HSE06 predicts that a two-dimensional crystal of hexagonal GeC (P63/mmc) (2-layer) has a calculated band gap of 1.82 eV.
LDA gives a two-dimensional crystal of CdCl2-type NiI2 (1-layer) (remark: not the ground state) a calculated band gap of 0.15 eV. Experimentally, NiI2 (R-3m) has a band gap of 1.76 eV (film, 2 layers, 2 K, scanning tunnelling spectroscopy).
WC gives a two-dimensional crystal of TaS2 a calculated band gap of 0.00 eV.
LDA gives tetragonal SiC3 (P-4m2) a calculated band gap of 1.34 eV.